According to r2SCAN+rVV10, against HSE06's band edges, interstitial Co in trigonal Te (P3121) has a defect's donor level, below the conduction-band bottom of 0.16 eV and a defect's deepest level, from the nearer band edge of 0.16 eV.

According to the study of adsorption in the RPA (on RPBE's orbitals and structures), the (111) surface of NdPt3 (Pm-3m) has an energy of CO on one atom less that at its best other site, in the RPA of 0.01 eV.

At the r2SCAN level, the neutral O vacancy (V(O)) in Ag5In2O6 (P-31m, #162) (O-rich) shows a formation energy of 1.2 eV.

At the r2SCAN+rVV10 level, the (001) surface of FeB-type YPt (Pnma) shows a work function of 3.3 eV.

At the G0W0@r2SCAN (with r2SCAN's spin-orbit coupling added) level, chalcopyrite BeSiAs2 shows a calculated least direct gap by G0W0 with spin-orbit coupling of 1.87 eV and a calculated excess of the least direct gap over the band gap by G0W0 with spin-orbit coupling of 0.04 eV.

At the r2SCAN+rVV10 level, Sb3AsTe6 (P2_1/m, #11) shows a volume of 34 Å³/atom.

At the RPBE level, a (0 0 1)-oriented Eu2Si surface (Pnma, #62) shows an adsorption energy of N by RPBE of -1.14 eV.

According to vdW-DF3-opt2, Ca3Cu2Pb2P4 (P-3m1, #164) has a net magnetic moment of 0.0 μB/atom.

At the r2SCANh level, ZnMoN2 (P6_3mc, #186) shows a calculated least direct gap of 2.04 eV, a density of 7.55 g/cm³ and an energy above competing phases of 6 meV/atom.

At the r2SCAN+rVV10 level, BaSiO3 (P4mm) shows a calculated band gap of 1.9 eV.

According to r2SCAN+rVV10, rock-salt yttrium monosulfide has an elongation of the equilibrium shape of 1, a flatness of the equilibrium shape of 1, a share of the equilibrium shape on its main form of face of 98 %, a mean surface energy of the equilibrium shape of 0.836 J/m² and a formation energy of a 5 nm particle of -2.143 eV per atom.

According to r2SCAN, the (111) surface of Rh2VSn (I4/mmm) has a surface energy of 1.9 J/m2.

According to r2SCAN, CdInAlO4 (Cmcm) has a density of 6.10 g/cm³, an energy above competing phases of 60 meV/atom and a cohesive energy of 4.78 eV/atom.

At the r2SCAN level, NaLaNi (P-3m1) shows a volume of 31 Å³/atom.

At the r2SCAN level, AlTi3N2 (P6_3/mmc, #194) (no spin) shows a formation energy of -1.5 eV/atom.

According to r2SCAN, Sr3(BO3)As (P6_3/mmc, #194) has a formation energy of -2.6 eV/atom.

At the r2SCAN level, the (10-10) surface of LaCuIn (P-62m) shows a work function of 2.8 eV.

At the r2SCAN level, the (0001) surface of CdHfO3 (R-3) shows an ionization energy of 6.0 eV.

At the HSE06 level, ordered Sr3Ta0.125Nb1.875O8 (R3m, #160) shows a calculated band gap of 5.8 eV.

According to r2SCAN+rVV10, YB2C2 (P4/mbm) has a bulk modulus of 188 GPa. Experimentally, it has a bulk modulus of 116 GPa (polycrystal).

At the r2SCAN level, ScZrN2 (P6_3/mmc, #194) shows a density of 5.82 g/cm³, an energy above competing phases of 67 meV/atom, a cohesive energy of 6.86 eV/atom and a states at Fermi level of 0.22 per eV per atom.

According to the study of a defect (r2SCAN+rVV10, against HSE06's band edges), an interstitial Cu atom (Cu(i)) in 1T-titanium disulfide (P-3m1, #164) has a defect's formation energy in mid-gap, under the growth that favours it of 0.06 eV and an interstitial's formation energy in mid-gap, from its element of -0.52 eV.

At the r2SCAN+rVV10 level, the (100) surface of spinel MgSc2Se4 (Fd-3m) (remark: may be polar) shows a surface energy of 0.8 J/m2.

According to r2SCAN, high carnegieite (NaAlSiO4) has an electronic permittivity by r2SCAN of 2.23.